DFT results

SrMgAl2 (space group R3m)
functional: DFT-PBEsol
volume: 26.6 Å³/atom

Ba2CoZnO2Se2 (space group P3m1, no. 156)
functional: SevenNet-0 (machine-learned potential)
remark: not the ground state
volume: 24.2 Å³/atom

gadolinium boride (Gd2B) (space group R-3m, no. 166)
functional: hybrid DFT (HSE06)
volume: 25.8 Å³/atom

Ga3Al2As2Sb3 (space group R3m, no. 160)
functional: SCAN+rVV10
volume: 26.1 Å³/atom

indium gallium antimonide (In2Ga5Sb7) (space group R3m, no. 160)
functional: hybrid DFT (HSE06)
volume: 30.7 Å³/atom

magnesium indium tin oxide (MgIn2SnO6) (space group R3, no. 146)
functional: PET-OMAD-S+D3(BJ) (machine-learned potential)
volume: 11.8 Å³/atom

ordered CdS0.2Te0.8 (space group I-4, no. 82)
functional: SG4
volume: 32.1 Å³/atom

SrSi2-type barium silicide, +1% uniaxial strain along [001]
functional: hybrid DFT (HSE06)
volume: 25.4 Å³/atom
observed: unstrained BaSi2 (P-3m1): volume = 25.20 Å³/atom (diffraction)

palladium platinum tin sulfide (PdPtSn2S8) (space group P-1, no. 2)
functional: PET-OMAD-S+D3(BJ) (machine-learned potential)
volume: 19.0 Å³/atom

pyrite-type cobalt phosphosulphide
functional: LDA+U
volume: 12.5 Å³/atom

HfSn4S6Se4 (space group P3m1, no. 156), +0.75% biaxial strain in the (0001) plane
functional: r²SCAN+D3(BJ)-ATM
volume: 24.5 Å³/atom

barium carbide (Ba2C) (space group P4/nmm, no. 129)
functional: DFT-PBEsol
volume: 45.0 Å³/atom

barium iridium oxide (Ba3IrO6) (space group C2/m, no. 12)
functional: HSE12s
remark: not the ground state
volume: 16.5 Å³/atom

Heusler MnCo2Sn, +3% uniaxial strain along [110]
functional: DFT (r2SCAN)
volume: 13.4 Å³/atom
observed: unstrained MnCo2Sn (Fm-3m): volume = 13.57 Å³/atom (diffraction)

cubic tantalum(IV) carbide, +4.5% uniaxial strain along [110]
functional: PET-OMAD-S (machine-learned potential)
volume: 11.1 Å³/atom
observed: unstrained TaC (Fm-3m): volume = 11.04 Å³/atom (diffraction)

MgGe2O5 (space group Cmcm, no. 63)
functional: DFT-PBEsol
volume: 10.7 Å³/atom

barium strontium nickel oxide (Ba2SrNiO4) (space group C2/c, no. 15)
functional: PET-OMat-S (machine-learned potential)
volume: 18.2 Å³/atom

CdInSbTe (space group R3m, no. 160)
functional: DFT (LDA)
volume: 33.7 Å³/atom

hafnium silicide (Hf3Si2) (space group P4/mbm, no. 127), -1% biaxial strain in the (110) plane
functional: hybrid DFT (HSE06)
volume: 17.8 Å³/atom

BeMg3Se2Te2 (space group Pmm2, no. 25)
functional: TM
volume: 26.6 Å³/atom

cesium lithium telluride (CsLiTe) (space group P4/nmm, no. 129)
functional: DFT (r2SCAN)
volume: 35.5 Å³/atom

CaMg5As4 (space group P-3m1), -1.5% biaxial strain in the (10-10) plane
functional: r²SCAN+rVV10
volume: 21.6 Å³/atom

Ti6CSb2 (space group P-62m, no. 189)
functional: SevenNet-l3i5 (machine-learned potential)
volume: 16.3 Å³/atom

BiF3 (space group Cmcm)
functional: DFT (r2SCAN)
volume: 13.6 Å³/atom
observed: BiF3 (Fm-3m): volume = 12.10 Å³/atom (295 K, diffraction)

ordered Rb1.5Na1.5As (space group R-3m, no. 166)
functional: OFR2
volume: 36.2 Å³/atom

ordered Zr2Se0.5S0.5 (space group C2/m, no. 12)
functional: HSEsol
volume: 20.4 Å³/atom

titanium ruthenium germanide (TiRuGe) (space group P-62m, no. 189)
functional: DFT-PBEsol
volume: 14.7 Å³/atom

HgCd5S3Se3 (space group P3m1)
functional: SCAN+rVV10
volume: 26.7 Å³/atom

HfZrVN3 (space group P-6m2)
functional: PET-MAD-S 1.6 (machine-learned potential)
volume: 10.7 Å³/atom

RuAl (space group P42/mmc)
functional: hybrid DFT (HSE06)
volume: 13.9 Å³/atom
observed: RuAl (Pm-3m): volume = 13.39 Å³/atom (diffraction)

Ga4As3Sb (space group P-4m2)
functional: DFT (r2SCAN)
volume: 24.2 Å³/atom

manganese mercury chloride (MnHgCl2) (space group C2/m, no. 12)
functional: hybrid DFT (HSE06)
volume: 31.1 Å³/atom